DFT results

formula & method & DOS within ~0.2 eV of E$_{F}$ [states/eV per atom] & average v$_{F}$ [10⁵ m/s] & DOS spin polarization near E$_{F}$ [%] & maximum local spin moment [μ_B] & measured \\
\hline
body-centered cubic Ni & WC & 1.691 & 2.705 & -51.57 & 0.515 & Ni (Fm-3m): ordered moment = 0.6 μB (for Ni, reduced to saturation at 0 K) \\